PET-OMAD-S (machine-learned potential) predicts that 2H-zinc sulfide (+1.5% uniaxial strain along [1-100]) has an energy relative to the unstrained cell of 1.272 meV/atom and a uniaxial stress, positive in tension of 1.399 GPa.
GGA-PBE gives hexagonal Mg10InPb (space group No. 189) a density of states within about 0.4 eV of the Fermi level of 0.430 states/eV per atom.
PBE+D3(BJ) predicts that MgZnO2 (space group Pmma) (-2% biaxial strain in the (100) plane) has a static dielectric constant of 22.7.
rev-vdW-DF2 gives orthorhombic ordered SnS0.5Se0.5 (space group No. 31) a calculated band gap of 0.60 eV.
PBE+U gives LiFeAlF6 (space group P321) a largest spin moment on one atom of 3.800 μB.
MACE-MPA-0 (machine-learned potential) gives trigonal ordered Hf0.5Ti0.5N (space group No. 156) (+1% uniaxial strain along [1-100]) a volume of 10.7 Å³/atom.
r²SCAN gives rhombohedral TiMo (space group No. 166) a density of states at the Fermi level of 1.149 states/eV per atom and a mean Fermi velocity of 4.325 10⁵ m/s.
GGA-PBEsol gives monoclinic AlCu (space group No. 11) (-2% biaxial strain in the (010) plane) (remark: doubtful) an energy relative to the unstrained cell of 7.972 meV/atom.
GGA-PBEsol predicts that InGa2P3 (space group C2221) has a calculated band gap of 1.23 eV.
LDA predicts that RuSe2 (space group P63/mmc) has a volume of 19.0 Å³/atom. Measurements on RuSe2 (Pa-3) find a volume of 17.42 Å³/atom (diffraction).
GGA-PBEsol predicts that hexagonal-diamond germanium (+1.5% biaxial strain in the (0001) plane, other dimensions held) has a lowest optical phonon at the zone centre (negative if imaginary) of 51.55 cm⁻¹.
GGA-PBE gives hexagonal ordered Nb0.5Ta0.5P (space group No. 187) (-3% uniaxial strain along [1-100], other dimensions held) a density of states within about 0.2 eV of the Fermi level of 0.162 states/eV per atom, a mean Fermi velocity of 3.671 10⁵ m/s, an energy relative to the unstrained cell of 13.30 meV/atom and a uniaxial stress, positive in tension of -9.110 GPa.
PET-OMAD-S (machine-learned potential) predicts that InGaAs2 (space group R-3m) has a formation energy of -0.05 eV/atom.
RPBE+U predicts that rhombohedral zinc tin nitride (space group No. 160) has a volume of 14.0 Å³/atom.
GGA-PBEsol predicts that B2 PtZr has a formation energy of -0.91 eV/atom. Measurements on PtZr (Cmcm) find a formation enthalpy of -190 kJ/mol.
GGA-PBEsol gives tetragonal FeCoO2 (space group No. 123) (+1.5% biaxial strain in the (001) plane, other dimensions held) (remark: not the ground state) a density of states within about 0.2 eV of the Fermi level of 0.914 states/eV per atom, a mean Fermi velocity of 1.336 10⁵ m/s, a spin polarisation near the Fermi level of -84.02 %, a largest spin moment on one atom of 3.704 μB, an energy relative to the unstrained cell of 5.371 meV/atom and a mean in-plane stress, positive in tension of 6.256 GPa.
GGA-PBE predicts that Zr4Fe6CoSi6 (space group Im-3m) has a largest spin moment on one atom of 0.970 μB.
GGA-PBEsol gives anti-CdI2-type dititanium oxide (space group No. 164) a volume of 11.9 Å³/atom.
GGA-PBE predicts that monoclinic silver plumbite (space group No. 15) has a mean distance from the Ag site to its 2 nearest neighbours of 2.108 Å.
HSE06+D3(BJ) predicts that hexagonal magnesium germanium nitride (space group No. 187) has a calculated band gap of 0.00 eV. In experiments on MgGeN2 (Pna21), the band gap is 4.28 eV (film, optical transmittance).
GGA-PBE predicts that HgZnS2 (space group R3m) (+1% biaxial strain in the (0001) plane) has a lattice constant a of 4.069 Å, a lattice constant c of 19.85 Å, a density of 5.778 g/cm³, a mean distance to the nearest neighbour of 2.424 Å, a shortest distance from Zn to its first shell of neighbours of 2.343 Å and a longest distance from Zn to its first shell of neighbours of 2.446 Å.
MACE-MPA-0 (machine-learned potential) gives monoclinic Pt2AgCu3 (space group No. 6) (remark: without LO-TO splitting) a highest zone-center phonon of 213 cm-1.
GGA-PBEsol predicts that monoclinic CuMn2AsSe4 (space group No. 8) has a calculated band gap of 0.27 eV.
GGA-PBE gives WSe3 (space group P4/nmm) a density of 4.567 g/cm³, a mean distance to the nearest neighbour of 2.360 Å, a lattice constant a of 6.704 Å, a lattice constant c of 6.807 Å and a mean distance from the Se site to its first shell of neighbours of 2.416 Å.